{"compound": "WMo2O6", "space_group": "P4_2/mnm", "method": "r²SCAN+U", "minimum optical phonon frequency at q = 0 [cm⁻¹]": 83}
{"compound": "(102)-oriented ordered Mg0.25Hg0.25Zn0.5S surface", "space_group": "I-42m", "method": "r²SCAN+rVV10", "surface formation energy [J/m^2]": 0.6}
{"compound": "BaMg5Sn2", "space_group": "Immm", "method": "r2SCAN", "atomic volume [Å³ per atom]": 27}
{"compound": "GdTiO3", "space_group": "Pnma", "method": "Meep, on r²SCAN+rVV10 with the gap of HSE06", "wire-grid polarisation extinction ratio for 193 nm light [dB]": 8.8, "transmission of the wire grid at 193 nm [%]": 46}
{"compound": "full-Heusler Co2CrAl", "method": "r2SCAN", "magnetic moment per atom [μ_B/atom]": 0.8, "experiment": "saturation moment per atom = 0.388 μB (at 4.2 or 5 K)"}
{"compound": "Ho2Cr2C3", "space_group": "C2/m", "method": "Meep, on r²SCAN", "image contrast of the mask's dense lines [%]": 96.7, "mask-induced best-focus difference between two pitches [nm]": 6.2}
{"compound": "alpha-Sr2VO4", "space_group": "I4/mmm", "method": "r²SCAN+U", "calculated density [g/cm³]": 5.16, "E_hull (compound itself excluded from the hull) [meV per atom]": -10}
{"compound": "ilmenite-type NaNbO3", "space_group": "R-3", "method": "Boltzmann equation in r²SCAN+rVV10", "wave-like tunneling fraction of the lattice thermal conductivity at 300 K from the Boltzmann transport equation with r2SCAN [%]": 6.46, "ratio of κ_L in the most conductive direction to that in the least conductive at 300 K (Boltzmann transport, r²SCAN)": 2.03, "300 K lattice thermal conductivity (LTC) in the lowest-κ direction from r2SCAN Boltzmann transport calculations [W/(m·K)]": 3.32, "average relative linewidth ⟨Γ/ω⟩ at 300 K from the r2SCAN phonon Boltzmann equation [%]": 2.41, "average lattice thermal conductivity at 300 K (r2SCAN+rVV10) [W/(m·K)]": 5.61}
{"compound": "MgScCrS4", "space_group": "Imma", "method": "r2SCAN", "magnetic moment per atom [μ_B/atom]": 0.0}
{"compound": "NaZn4Sb3", "space_group": "P6_3/mmc", "method": "r²SCAN+rVV10", "enthalpy of formation [eV atom⁻¹]": -0.2}
{"compound": "ordered MgTe0.25Se0.75", "space_group": "R3m", "method": "DD-r²SCANH with spin-orbit coupling", "calculated E_g [eV]": 3.0}
{"compound": "BaGa2Sb2O7", "space_group": "R32", "method": "r²SCAN+rVV10", "enthalpy of formation [eV atom⁻¹]": -2.1}
{"compound": "Ti8Rh7Al15", "space_group": "Imm2", "method": "r2SCAN", "calculated density [g/cm³]": 5.58, "E_hull (compound itself excluded from the hull) [meV per atom]": -48, "cohesive energy [eV atom⁻¹]": 5.15, "DOS at the Fermi level [per eV per atom]": 0.54}
{"compound": "ordered Mg0.8Cd0.2Te", "space_group": "I-4", "method": "HSE06", "magnetic moment per atom [μ_B/atom]": 0.0}
{"compound": "GeO2", "space_group": "Fdd2", "method": "HSE06", "calculated lowest direct bandgap [eV]": 5.48, "experiment": "GeO2 (rutile, P42/mnm): band gap = 4.68 eV"}
{"compound": "Co6InGa5", "space_group": "P-3m1", "method": "r2SCAN", "highest magnetic moment on any atom [Bohr magnetons]": 0.89, "net magnetization [T]": 0.00, "magnitude of the spin polarization at the Fermi level [%]": 0.00}
{"compound": "(210)-oriented MgPt2 surface", "space_group": "Fd-3m", "method": "r2SCAN", "surface formation energy [J/m^2]": 1.4}
{"compound": "ordered Cu3Ta0.5Nb0.5S4", "space_group": "P-4m2", "method": "r2SCAN", "lattice contribution to the thermal conductivity along a at 300 K (Boltzmann transport, r2SCAN functional) [W/(m·K)]": 4.04, "lattice thermal cond. κ_latt ∥ b (T = 300 K, r2SCAN, Boltzmann eq.) [W/(m·K)]": 4.04, "lattice thermal conductivity along the c axis at 300 K (BTE, r2SCAN) [W/(m·K)]": 4.14, "phonon mean free path at which the normalized cumulative κ_L reaches 0.5 (BTE with r2SCAN, T = 300 K) [nm]": 52.6, "directionally averaged lattice thermal conductivity κ_l at 300 K for a monoisotopic composition (Peierls–Boltzmann equation, r2SCAN) [W/(m·K)]": 4.10, "four-phonon scattering fraction for heat-carrying modes at 300 K from the Boltzmann transport equation with r2SCAN [%]": 9.3}
{"compound": "CoAuO2", "space_group": "P6_3/mmc", "method": "r2SCAN", "atomic volume [Å³ per atom]": 11}
{"compound": "CdGaSbTe", "space_group": "R3m", "system": "carriers: electrons", "method": "HSE06", "minimum vertical separation between the two lowest conduction bands near the CBM (HSE06, up to 5 eV) [eV]": 1.34}
{"compound": "Ta6Mo", "space_group": "C2/m", "method": "r2SCAN", "calculated density [g/cm³]": 15.90, "E_hull (compound itself excluded from the hull) [meV per atom]": 9, "cohesive energy [eV atom⁻¹]": 7.64, "DOS at the Fermi level [per eV per atom]": 1.04}
{"compound": "Sc3Ni4Si4", "space_group": "Immm", "method": "r2SCAN", "enthalpy of formation [eV atom⁻¹]": -0.9}
{"compound": "Ba2MgSi2O7", "space_group": "P-421m", "method": "r2SCAN", "lattice contribution to the thermal conductivity along a at 300 K (Boltzmann transport, r2SCAN functional) [W/(m·K)]": 4.10, "lattice thermal cond. κ_latt ∥ b (T = 300 K, r2SCAN, Boltzmann eq.) [W/(m·K)]": 4.10, "lattice thermal conductivity along the c axis at 300 K (BTE, r2SCAN) [W/(m·K)]": 2.69, "phonon mean free path at which the normalized cumulative κ_L reaches 0.5 (BTE with r2SCAN, T = 300 K) [nm]": 44.2, "directionally averaged lattice thermal conductivity κ_l at 300 K for a monoisotopic composition (Peierls–Boltzmann equation, r2SCAN) [W/(m·K)]": 3.67, "four-phonon scattering fraction for heat-carrying modes at 300 K from the Boltzmann transport equation with r2SCAN [%]": 5.7}
{"compound": "SrBiO2I", "space_group": "Cmcm", "method": "r²SCAN+rVV10", "enthalpy of formation [eV atom⁻¹]": -2.1}
{"compound": "Co3Al2B2", "space_group": "Cmmm", "method": "r²SCAN, with independent particles", "extinction coefficient k of the film at 365 nm": 1.68, "Re(ñ) of the film at 365 nm": 2.67}
{"compound": "ordered Mg0.5Hg0.5S", "space_group": "P-4m2", "system": "temperature: 300", "method": "Boltzmann equation in PBEsol", "PBEsol-BTE ⟨κ_lat⟩ at 300 K [W/(m·K)]": 2.61, "lattice thermal conductivity along the least conductive direction at 300 K (BTE, PBEsol) [W/(m·K)]": 1.60, "max/min anisotropy ratio of κ_lat at 300 K from Boltzmann transport calculations using the PBEsol functional": 1.94, "average phonon linewidth-to-frequency ratio at 300 K from the Boltzmann transport equation with PBEsol [%]": 3.41, "relative contribution of phonon coherences to the lattice thermal conductivity at 300 K (BTE, PBEsol) [%]": 3.63}
{"compound": "(011)-oriented Ti6MoCo5 surface", "space_group": "Immm", "method": "r2SCAN", "work function Φ [eV]": 3.5}
{"compound": "(331)-oriented PtZnGe surface", "space_group": "F-43m", "method": "r2SCAN", "surface formation energy [J/m^2]": 1.0}
{"compound": "stibnite Sb2S3", "space_group": "Pnma", "method": "DD-RSH-CAM with spin-orbit coupling", "calculated E_g [eV]": 1.7, "experiment": "band gap = 1.7 eV (orthorhombic stibnite, single crystal, optical absorption)"}
{"compound": "SnVO4", "space_group": "Cmmm", "method": "HSE06, on the structure from r²SCAN+U, of the electrons alone, at long wavelengths", "HSE06 refractive index": 2.303, "birefringence at the HSE06 level": 0.290}
{"compound": "Mg4ZnSe5", "space_group": "R3m", "method": "Boltzmann equation in r²SCAN+rVV10", "wave-like tunneling fraction of the lattice thermal conductivity at 300 K from the Boltzmann transport equation with r2SCAN [%]": 0.98, "ratio of κ_L in the most conductive direction to that in the least conductive at 300 K (Boltzmann transport, r²SCAN)": 1.39, "300 K lattice thermal conductivity (LTC) in the lowest-κ direction from r2SCAN Boltzmann transport calculations [W/(m·K)]": 10.80, "average relative linewidth ⟨Γ/ω⟩ at 300 K from the r2SCAN phonon Boltzmann equation [%]": 0.75, "κ_l,avg (300 K, phonon BTE, r2SCAN) [W/(m·K)]": 13.62}
{"compound": "AgMn3Cl8", "space_group": "C2/m", "method": "r²SCAN+rVV10", "remark": "the magnetic order is undecided", "magnetic moment per atom [μ_B/atom]": 1.2}